First-principles data

formula & space group & system & observed & method & remark & average volume per atom [A^3/atom] \\
\hline
In$_3$Ga$_2$B$_2$P$_7$ & R3m & - & - & PBEsol & - & 19.8 \\
Cd$_3$S$_2$Se & Pmn2$_1$ & - & - & PET-OMAD-S (machine-learned potential) & - & 25.8 \\
Ta$_3$Hg & Pm-3n & - & - & SevenNet-0 (machine-learned potential) & - & 18.5 \\
LaFe$_2$Ge$_2$ & I4/mmm & -0.8% [100] uniaxial strain & - & HSE06 & - & 16.9 \\
Sr2HgGe & I4/mmm & - & - & r²SCAN & - & 29.7 \\
TiPtS$_2$Se$_2$ & P3m1 & -3% [1-100] uniaxial strain & - & r2SCAN+D3(BJ) & - & 20.4 \\
BeCd$_4$SSe$_4$ & Imm2 & - & - & PBEsol & - & 24.9 \\
AsPO$_4$ & Cmcm & - & AsPO4 (Pnma): volume = 12.71 Å³/atom (diffraction) & PBEsol & - & 13.0 \\
K$_2$LiGaF$_6$ & Fm-3m & - & - & PBEsol & - & 12.6 \\
ordered Cd$_{0.6}$Mg$_{0.4}$S & R3m & - & - & PET-MAD-S 1.6 (machine-learned potential) & - & 24.3 \\
ordered In$_{0.6}$Al$_{0.4}$As$_{0.4}$P$_{0.6}$ & Imm2 & - & - & PET-OMAD-S+D3(BJ) (machine-learned potential) & - & 23.6 \\
WAlS$_4$ & C2/m & - & - & PET-MAD-S 1.6 (machine-learned potential) & - & 18.9 \\
ordered Li$_{0.5}$Na$_{0.5}$GaS$_2$ & I-4 & - & - & PBEsol & doubtful: two programs disagree under PBEsol & 21.4 \\
LaScNb$_2$O$_8$ & I-4 & - & - & PBEsol & - & 12.2 \\
ordered InP$_{0.4}$Sb$_{0.6}$ & I-4m2 & - & - & HSE06 & - & 31.1 \\
Hf$_2$TiTe$_6$ & R-3 & - & - & rVV10 & - & 30.3 \\